Simulation summary

crystal & space group & case & theory & calculated band gap [eV] & expt. \\
\hline
GeZr$_2$O$_6$ & I4/mmm, No. 139 & - & revPBE & 0.0 & - \\
Mg3Zn5O8 & P3m1 & +2% uniaxial strain along [1-100] & HSE06@PBE & 2.9 & - \\
Sn2Si3 & Cm & - & DFT-PBE & 0.3 & - \\
MgZnAsCl & P3m1, No. 156 & under 4.5 GPa pressure & DFT-HSE06 & 0.4 & - \\
InGa3Al2N6 & P-4m2 & +1.5% biaxial strain in the (001) plane & DFT-PBE & 1.4 & - \\
AlB$_2$Sb$_3$ & Fmm2, No. 42 & - & DFT-HSE06 & 0.0 & - \\
FeSb & Cmcm & - & DFT-PBE & 0.0 & - \\
ordered Hf$_{0.75}$Zr$_{0.25}$Se$_2$ & C2/m, No. 12 & (100) plane strained biaxially by -1.6% & DFT-PBEsol & 0.0 & - \\
Ge2Si3 & C2/m & -1.2% biaxial strain in the (001) plane & DFT-PBEsol & 0.2 & - \\
KLaHfTiO$_6$ & F$\bar{4}$3m, No. 216 & under 2 GPa pressure & DFT-r2SCAN & 2.9 & - \\
ordered Ga$_{0.5}$Al$_{0.5}$N & P3m1, No. 156 & -0.75% [0001] uniaxial strain & HSE06@PBE & 4.0 & - \\
wurtzite beryllium selenide & - & (0001) plane strained biaxially by +1.5% & HSE06@PBE & 4.2 & unstrained BeSe (F-43m): band gap 4.2 eV \\
MgGeP2 & I-42d & - & HSE06@PBE & 2.0 & MgGeP2 (sphalerite, F-43m): band gap 2.0 eV \\
CuWSe$_4$ & P$\bar{1}$, No. 2 & - & DFT-PBE & 0.0 & - \\
beta-tungsten diphosphide & - & - & DFT-r2SCAN & 0.0 & band gap 0 eV (a metal, no gap) \\
PbCdSeTe & R3m, No. 160 & -0.8% [0001] uniaxial strain & DFT (LDA) & 0.0 & - \\